Simulation summary

rhombohedral ordered ZnSe0.25S0.75 (R3m, No. 160) by r2SCAN → lightest principal electron mass 0.19 mₑ, largest principal value of the conduction-band effective mass tensor 0.19 mₑ, interband spacing to the next-higher band at the electron band edge 1.09 eV, minimum interband spacing to the next-higher band over near-edge electron states 0.98 eV, energy separation between the CBM and the opposite-spin conduction band edge 0.00 eV, hole effective mass in the lightest direction 0.61 mₑ
Pt3Sn (111)/calcium fluoride (111) by r2SCAN+rVV10 with HSE06 band edges → n-type SBH 4.51 eV
film of cubic aluminum (110) on trigonal lanthanum oxide (01-11) by r2SCAN+rVV10 with HSE06 band edges (remark: this method failed a lab check: a barrier's change between two metals on one substrate) → n-type SBH 1.48 eV, p-type SBH 3.79 eV
cubic lithium antimonide (110)/cubic zinc sulfide (110) heterojunction by r2SCAN+rVV10 with HSE06 band edges → Ev(Li3Sb) - Ev(ZnS) 2.07 eV, Ec(Li3Sb) - Ec(ZnS) -0.304 eV
Fm-3m Al(111) on R-3c AlF3(01-12), fit 4 by r2SCAN+rVV10 with HSE06 band edges (remark: this method failed a lab check: a barrier's change between two metals on one substrate) → n-type SBH 2.34 eV, p-type SBH 8.41 eV
PtGe on SiGe(110) by r2SCAN with HSE06 band edges → n-type SBH 1.08 eV, p-type SBH -0.0454 eV
cubic cadmium oxide (100) on top of trigonal zirconium diselenide (0001) by r2SCAN+rVV10 → work per unit area to separate the interface into two free surfaces 0.505 J m⁻², shortest interfacial contact distance 2.96 Å, interface dipole barrier -0.475 eV
junction between Y0.5La0.5InO3 and lanthanum scandate on Ba0.5Sr0.5Zr0.5Sn0.5O3(001) by a dielectric-dependent hybrid + SOC → Ev(La0.5Y0.5InO3) - Ev(LaScO3) 0.0731 eV, calculated Eg(La0.5Y0.5InO3) 4.68 eV, calculated Eg(LaScO3) 6.06 eV
vertical germanium diiodide/In2Se3-tet heterostructure of monolayers by HSE06 with r2SCAN's spin-orbit shift → calculated Eg(In2Se3-tet) 1.50 eV, calculated Eg(GeI2) 2.66 eV
rhombohedral Ge4As2Te7 (0001) on top of cubic rubidium telluride (111) by r2SCAN+rVV10 → work per unit area to separate the interface into two free surfaces 0.211 J m⁻², shortest interfacial contact distance 3.57 Å, interface dipole barrier 1.02 eV
rhombohedral cadmium cyanamide (11-20) on top of rhombohedral barium hexafluorogermanate (11-20) by r2SCAN+rVV10 → work per unit area to separate the interface into two free surfaces 0.455 J m⁻², shortest interfacial contact distance 2.50 Å, interface dipole barrier -0.393 eV
vertical indium oxychloride/ZrSeS heterostructure of monolayers by HSE06 with r2SCAN's spin-orbit shift → calculated Eg(ZrSeS) 1.38 eV, calculated Eg(InOCl) 4.25 eV
cubic silver (110) on top of tetragonal magnesium silicon arsenide (101) by r2SCAN+rVV10 (remark: this method failed a lab check: work of separation) → work per unit area to separate the interface into two free surfaces 1.28 J m⁻²
KOs2O6 (P-1) by r2SCAN → cell volume per atom 12.4 Å³/atom [experiment: KOs2O6 (Fd-3m): volume = 14.25 Å³/atom (diffraction)]
HfTa electrode on a-SiO2 by r2SCAN (remark: a learned potential made the glass) → EWF 3.80 eV, vacuum WF of the gate electrode with the dielectric removed 3.41 eV, rigid work of separation 3.15 J m⁻²
tetragonal CuHfSiAs (P4/nmm, No. 129), (001) face by r2SCAN → surface energy per unit area 1.45 J m⁻²
cubic zirconium oxysulfide (110) on top of cubic silicon (100), lattice match 2 by r2SCAN+rVV10 → work per unit area to separate the interface into two free surfaces 1.07 J m⁻², shortest interfacial contact distance 1.74 Å, interface dipole barrier -0.574 eV
cubic calcium oxide (100)/rhombohedral boron (11-20) heterojunction by r2SCAN+rVV10 with HSE06 band edges → Ev(CaO) - Ev(B) -3.72 eV, Ec(CaO) - Ec(B) -0.465 eV
ruthenium/boron arsenide (110) by r2SCAN → interface energy 1.45 J m⁻²
hexagonal molybdenum disulfide (0001) on top of cubic K3OI (100) by r2SCAN+rVV10 → work per unit area to separate the interface into two free surfaces 0.489 J m⁻², shortest interfacial contact distance 3.21 Å, interface dipole barrier 2.00 eV
chalcopyrite Ga0.5Al0.5As by r2SCAN+rVV10 → magnetic moment 0.00 μ_B/atom
cubic scandium oxide (100) on top of tetragonal zirconia (001) by r2SCAN+rVV10 → work per unit area to separate the interface into two free surfaces 1.78 J m⁻², shortest interfacial contact distance 2.11 Å, interface dipole barrier -0.254 eV
cobalt (0001)/calcium zirconate (001) by r2SCAN+rVV10 → interfacial separation 1.50 Å
rhombohedral Ba2BiSbO6 (10-11) on top of hexagonal aluminum nitride (10-10) by r2SCAN+rVV10 → work per unit area to separate the interface into two free surfaces 1.82 J m⁻², shortest interfacial contact distance 1.82 Å, interface dipole barrier -2.15 eV
cubic lanthanum antimonide (100) on top of titanium disilicide (010) [Cmcm] by r2SCAN+rVV10 → work per unit area to separate the interface into two free surfaces 1.61 J m⁻², shortest interfacial contact distance 2.62 Å, junction contact potential 0.147 eV
Pmc21 InGaN2(100) [wurtzite (11-20)] on P4mm BaTiO3(100) by r2SCAN+rVV10 with HSE06 band edges → Ev(InGaN2) - Ev(BaTiO3) 1.19 eV, Ec(InGaN2) - Ec(BaTiO3) -0.504 eV
Fm-3m Ag(111) on Pnnm FeSe2(001), fit 3 by r2SCAN+rVV10 (remark: this method failed a lab check: work of separation) → work per unit area to separate the interface into two free surfaces 1.37 J m⁻²
vertical PtSTe/PtSeTe heterostructure of monolayers by r2SCAN+rVV10 with HSE06 band edges → Ec(PtSTe) - Ec(PtSeTe) -0.0504 eV
rhombohedral RbYS2 (10-11)/cubic silicon (100) heterojunction by r2SCAN+rVV10 with HSE06 band edges → Ev(RbYS2) - Ev(Si) -1.71 eV, Ec(RbYS2) - Ec(Si) 0.392 eV
tantalum (110)–1L antimonene interface by r2SCAN+rVV10 with HSE06 band edges (remark: this method failed a lab check: a barrier's change between two contacts, against spectra) → n-type SBH 0.789 eV, p-type SBH 0.681 eV
dinickel silicide/gallium arsenide (001) by r2SCAN → interface energy 1.56 J m⁻²
tetragonal tin (100) on top of cubic potassium telluride (111) by r2SCAN+rVV10 → shortest interfacial contact distance 3.03 Å, interface dipole barrier 2.08 eV